Computed values

PET-OMat-S (machine-learned potential) gives hexagonal TaP in P-6m2, No. 187 an atomic volume of 16 Å³/atom. rigid-ion Morse (force field) predicts that monoclinic MgZn3O4 in Cc, No. 9 has an atomic volume of 12 Å³/atom. WC gives a nanosheet of SnSe2 a ΔH_f of -0.3 eV atom⁻¹. DFT (PBE) predicts that orthorhombic Cs2SnBr3I3 in Fmm2, No. 42 (-2.4% biaxial strain parallel to (100)) has a largest Br–ligand distance in the first coordination shell of 2.668 Å and an out-of-plane strain normal to (100) of 2.505 %. PET-OMAD-S+D3(BJ) (machine-learned potential) gives rhombohedral B3Al4NAs6 in R3m, No. 160 an elastic stiffness constant C44 of 30.31 GPa, a Hill-averaged Poisson ratio of 0.307, a longitudinal sound velocity v_l (polycrystalline) of 5.916 km/s, an aggregate shear-wave velocity V_S of 3.122 km/s and a Debye temperature from elastic constants of 408.1 K. WC gives trigonal SnZrWSe6 in P3m1, No. 156 (6 GPa) a theoretical band-gap energy of 0.0 eV. DFT (PBE) gives rhombohedral TaNbC2 in R-3m, No. 166 a density ρ of 10.99 g/cm³ and a mean nearest-neighbour (NN) spacing of 2.236 Å. GFN1-xTB (tight binding) gives tetragonal GeSi9 in I-4, No. 82 (lattice parameters set to SnSi9 values) a theoretical band-gap energy of 0.5 eV. PBE+U gives EuMnSi2O6 in C2/c a ΔH_f of -3.1 eV atom⁻¹. DFT (PBE) gives tetragonal Zr2CN in P4/mmm, No. 123 an atomic volume of 13 Å³/atom. PET-OMat-S (machine-learned potential) predicts that monoclinic Cs2LaYZn2Te6 in C2/m, No. 12 (+1% [001] uniaxial strain) has an atomic volume of 39 Å³/atom. PBE+U gives LuCoO3 perovskite in Pnma, No. 62 a lattice constant a of 5.434 Å, a lattice parameter b of 7.299 Å and a c-axis length of 5.067 Å. In experiments on it, a = 5.416, b = 7.294, c = 5.067 Å (diffraction, on the paper's own axes). DFT (PBEsol) gives hexagonal CoSbS2Te2 in P-6m2, No. 187 an average DOS within approximately ±0.2 eV of the Fermi level of 0.562 states/eV per atom. DFT (PBEsol) predicts that orthorhombic TiRuO4 in Pmn2_1, No. 31 (-1.5% [001] uniaxial strain) has a net spin moment of 0.0 Bohr magnetons per atom. HSE06+D3(BJ)-ATM gives tetragonal TiSiO4 in I4_1md, No. 109 a theoretical band-gap energy of 3.4 eV. DFT (PBE) predicts that a nanosheet of Ga3Se2S (remark: doubtful) has a hole effective mass (harmonic mean over directions) of 2.569 m_e. PET-OMat-S (machine-learned potential) predicts that orthorhombic Sn3Ge2Si in Imm2, No. 44 (remark: without LO-TO splitting) has a highest Γ-point phonon frequency of 353 cm-1. PBE+D3(BJ) gives tetragonal ZnSnO2 in P4mm, No. 99 an atomic volume of 17 Å³/atom. DFT (PBE) predicts that monoclinic RuPdNi2Ge4 in Pm, No. 6 (+1.5% biaxial strain parallel to (100)) has an average DOS within approximately ±0.2 eV of the Fermi level of 0.409 states/eV per atom, a strain-induced change in total energy of 2.679 meV atom⁻¹ and a half-trace of the in-plane stress tensor (compression negative) of 2.022 GPa. DFT (r2SCAN) predicts that Sr3HfZr2O9 in P4/mmm has an atomic volume of 14 Å³/atom. PBE+U gives orthorhombic Mg7ZnSe8 in Cmmm, No. 65 a theoretical band-gap energy of 1.0 eV. DFT (PBEsol) gives SnGeSe2 in R-3m a ΔH_f of -0.3 eV atom⁻¹. PET-OMat-S (machine-learned potential) predicts that hexagonal WMoRu6 in P-6m2, No. 187 (+2% biaxial strain parallel to (0001)) has an atomic volume of 15 Å³/atom. DFT (PBEsol) predicts that monoclinic Ag2Ni3Sn2 in C2/m, No. 12 has an atomic volume of 17 Å³/atom.